{"formula": "rhombohedral ClHN2Pb4", "sg": "R-3m", "xc": "DFT (LDA)", "calculated band gap [eV]": 0.00}
{"formula": "tetragonal CCaCo", "sg": "P4/nmm", "xc": "DFT (r2SCAN)", "calculated band gap [eV]": 0.00}
{"formula": "monoclinic Cu2NiO2", "sg": "C2/c", "case": "AFM ↑↓↑↓", "xc": "LDA+U", "calculated band gap [eV]": 0.93}
{"formula": "monoclinic O5Ta2", "sg": "C2/m", "case": "uniaxial strain ∥ [100]: +2.4%", "xc": "DFT-PBEsol", "calculated band gap [eV]": 3.16, "experiment": "unstrained O5Ta2 (phase not stated): band gap 4.0 eV (approximate)"}
{"formula": "cubic AgCs2F6Sb", "sg": "Fm-3m", "xc": "hybrid DFT (HSE06)", "calculated band gap [eV]": 3.69}
{"formula": "C4H5N3S", "sg": "P-1", "xc": "HSE03+SOC", "calculated band gap [eV]": 4.67}
{"formula": "monoclinic C38H22", "sg": "P21/c", "case": "at p = 2 GPa", "xc": "DD-RSH-CAM", "calculated band gap [eV]": 2.45}
{"formula": "monoclinic FePd6Pt2", "sg": "C2/m", "case": "[001], [010] shear strain component = +1.5%", "xc": "DFT (r2SCAN)", "calculated band gap [eV]": 0.00}
{"formula": "Ni2InCuSn4", "sg": "P-3m1", "xc": "DFT (r2SCAN)", "calculated band gap [eV]": 0.00}
{"formula": "triclinic C12H14N4O6Cd", "sg": "P-1", "xc": "evGW0@r²SCAN", "calculated band gap [eV]": 5.65}
{"formula": "Sr2Au3Ag4", "sg": "Fmmm", "case": "+1.5% uniaxial strain along [001], other dimensions held", "xc": "hybrid DFT (HSE06)", "calculated band gap [eV]": 0.00}
{"formula": "trigonal BaHg2P2", "sg": "P-3m1", "case": "with the lattice vectors of RaHg2P2", "xc": "hybrid DFT (HSE06)", "calculated band gap [eV]": 0.00}
{"formula": "hexagonal GaInS3", "sg": "P61", "xc": "hybrid DFT (HSE06)", "calculated band gap [eV]": 3.25, "experiment": "band gap 2.73 eV (imaging spectroscopic ellipsometry)"}
{"formula": "rhombohedral Al4CCl6O", "sg": "R3m", "case": "at p = 1 GPa", "xc": "PBEsol+D3(BJ)", "calculated band gap [eV]": 2.34}
{"formula": "monoclinic PtS3SeZr", "sg": "Pm", "xc": "GW (G₀W₀@HSE06)", "calculated band gap [eV]": 1.83}
{"formula": "Pb2SnSiSb4", "sg": "I-4", "xc": "DFT (LDA)", "calculated band gap [eV]": 0.00}
{"formula": "Ti2AsPSe8", "sg": "C2/m", "xc": "HSE06+D3(BJ)", "calculated band gap [eV]": 0.00}
{"formula": "triclinic C3H5N9", "sg": "P-1", "xc": "r²SCAN+D3(BJ)-ATM", "calculated band gap [eV]": 3.54}
{"formula": "Pt4Mg3Al", "sg": "I4/mmm", "xc": "hybrid DFT (HSE06)", "calculated band gap [eV]": 0.00}
{"formula": "YScCO", "sg": "P63mc", "case": "on the lattice of YAlCO", "xc": "AM05", "calculated band gap [eV]": 1.55}
{"formula": "tetragonal LaNaO6Ti2", "sg": "P4/mmm", "case": "+1.6% [110] uniaxial strain, lateral dimensions fixed", "xc": "PBEsol+U", "calculated band gap [eV]": 2.43}
{"formula": "Tl2WF6", "sg": "P-3m1", "case": "on the lattice of Tl2CrF6", "xc": "DFT (r2SCAN)", "calculated band gap [eV]": 0.00}
{"formula": "SnH2F2", "sg": "C2/c", "xc": "HSE06+D3", "remark": "doubtful: it relaxed to a cell whose proportions differ from the given one's by over 8%", "calculated band gap [eV]": 6.93}
{"formula": "Sr2TeSe2", "sg": "I4/mmm", "case": "at 1 GPa", "xc": "hybrid DFT (HSE06)", "calculated band gap [eV]": 1.49}
{"formula": "triclinic CHfN2Ti3", "sg": "P1", "case": "uniaxial strain ∥ [100]: -0.8%", "xc": "hybrid DFT (HSE06)", "calculated band gap [eV]": 0.00}
{"formula": "ScSiSe3", "sg": "P-31m", "xc": "r²SCAN+D3(BJ)+SOC", "calculated band gap [eV]": 1.38}
{"formula": "C8H9NSe", "sg": "P-1", "case": "at 0.5 GPa", "xc": "HSE06+D3(BJ)", "calculated band gap [eV]": 2.98}
{"formula": "layered perovskite Nb2O7Sr2", "sg": "Cmc21", "xc": "hybrid DFT (HSE06)", "calculated band gap [eV]": 4.17, "experiment": "band gap 3.9 eV (layered perovskite)"}
{"formula": "Sn3Ge4Si3", "sg": "Imm2", "xc": "DFT-PBEsol", "remark": "doubtful: the gap is so narrow that the bands may be crossed or inverted", "calculated band gap [eV]": 0.02}
{"formula": "Ba2Os3O8", "sg": "C2/m", "xc": "hybrid DFT (HSE06)", "calculated band gap [eV]": 0.00}
{"formula": "monoclinic GeSe2", "sg": "C2/c", "xc": "DFT (r2SCAN)", "calculated band gap [eV]": 0.55, "experiment": "GeSe2 (amorphous): optical gap 2.1 eV (298 K)"}
{"formula": "Ag3AlS4", "sg": "I-42m", "xc": "OFR2", "calculated band gap [eV]": 0.00}